DFT results

## Y2Mg11Si (P4/nmm, No. 129)
r2SCAN meta-GGA results
compression modulus: 46 GPa

## ordered BeSe0.75S0.25 (P6_3mc, No. 186), As-for-Se substitution (As_{Se})
the study of a defect (r²SCAN, against HSE06's band edges, with one trapped carrier's self-interaction removed) results
defect formation energy at mid-gap under the most favorable growth conditions: 0.37 eV

## TaMoC (P4/nmm), (001) surface, slab: large
RPBE results
RPBE-calculated hydrogen adsorption energy ΔE_H*: -0.02 eV
RPBE-calculated sulfur adsorption energy ΔE_S*: -0.51 eV
difference in energy of adsorption (H minus S) at the GGA-RPBE level: 0.50 eV

## Ag2MgSiSe4 (I-4, No. 82)
DD-RSH-CAM with spin-orbit coupling results
theoretical smallest vertical gap relative to the band gap Eg, both from DD-RSH-CAM: 0.05 eV

## HfWMoC2N2H2 (P3m1, No. 156)
r²SCAN+rVV10 results
volume: 9 Å³ per atom

## CdSb2O6 (P321, No. 150)
an optimally tuned hybrid (PBE-based, with a spin-orbit correction) results
min. direct gap minus Eg (optimally tuned hybrid DFT): 0.08 eV

## Ti3N4 (P-3m1, No. 164)
r2SCAN meta-GGA results
ΔEf: -1.5 eV atom⁻¹

## MgBe2N2 (P-3m1, No. 164)
HSE06 hybrid DFT results
theoretical smallest valence-to-conduction band separation at the same k-point: 6.56 eV

## β-NaFeO2-type LiInS2
HSE06 with spin-orbit coupling results
theoretical band gap: 3.3 eV
experiment: band gap = 3.57 eV (orthorhombic)

## Mg2VS3 (P-3m1)
r²SCAN+rVV10 results
ΔEf: -1.5 eV atom⁻¹

## LaGdO3 (Pnma)
an estimate of Ce³⁺'s light (PBEsol ΔSCF and a learned potential's force constants) results
estimated ΔE_Stokes(Ce³⁺): 0.35 eV
estimated PL linewidth of each Ce(III) doublet component at T = 300 K: 235 meV

## La5Bi3(0001) slab (P6_3/mcm, No. 193)
r²SCAN+rVV10 results
surface energy per unit area: 0.9 J/m²

## LiBiO3(111) slab (Pnna, No. 52)
the study of adsorption in HSE06 (starting from r²SCAN's structures) results
HSE06 adsorption energy of OH: 0.26 eV

## NiPt (Pm, No. 6)
r2SCAN meta-GGA results
volume: 13 Å³ per atom

## Ba5Ru2O9I2 (R3m)
r²SCAN+rVV10 results
shear modulus G: 22 GPa
elastic modulus (E): 54 GPa

## Ba2C6O (P-3m1, No. 164)
r2SCAN meta-GGA results
shear modulus G: 67 GPa
elastic modulus (E): 168 GPa

## Ir4Si3As2Te3 (Pc, No. 7)
r²SCAN+rVV10 results
ΔEf: -0.5 eV atom⁻¹

## HgIr2S5 (C2/m, No. 12)
r2SCAN meta-GGA results
shear modulus G: 27 GPa
elastic modulus (E): 70 GPa

## pyrochlore Dy2Mn2O7
r2SCAN meta-GGA results
remark: 4f moments left out
magnetic moment: 0.5 μB/atom

## Sr4W3S7 (Fm-3m, No. 225)
r2SCAN meta-GGA results
shear modulus G: 27 GPa
elastic modulus (E): 70 GPa

## Re10OsC3N2 (P3m1, No. 156)
r2SCAN meta-GGA results
crystallographic density Dx: 18.87 g/cm^3
energy relative to the most stable decomposition products: 19 meV/atom
cohesive energy Ec: 7.32 eV atom⁻¹
N(EF): 0.32 per eV per atom

## Lu2ZrO5 (Cmcm, No. 63)
r2SCAN meta-GGA results
crystallographic density Dx: 7.24 g/cm^3
energy relative to the most stable decomposition products: 37 meV/atom
cohesive energy Ec: 7.36 eV atom⁻¹

## ordered NaSe0.5S0.5 (P-6m2, No. 187)
r²SCAN+rVV10 results
volume: 23 Å³ per atom

## BaHf2ZrN4(0001) slab (R-3m, No. 166)
r2SCAN meta-GGA results
electron work function: 2.8 eV